* ordered Sr₀.₅Ca₁.₅ZnAs₂ (space group Amm2): PET-MAD-S 1.6 (machine-learned potential) (remark: without LO-TO splitting) highest zone-center phonon frequency 335 cm-1
* Al2TeSe (space group R3m): PET-OMAD-S+D3(BJ) (machine-learned potential) (remark: without LO-TO splitting) highest zone-center phonon frequency 444 cm-1
* GeHfN₂ (space group P4/mmm): MACE-MPA-0 (machine-learned potential) (remark: without LO-TO splitting) highest zone-center phonon frequency 296 cm-1
* BCLi (space group P6₃/mmc): PBE (remark: without LO-TO splitting) highest zone-center phonon frequency 1165 cm-1; vs expt.: highest zone-centre phonon 1174 cm⁻¹ (hexagonal layered, powder, 300 K, infrared reflectivity with oscillator fit)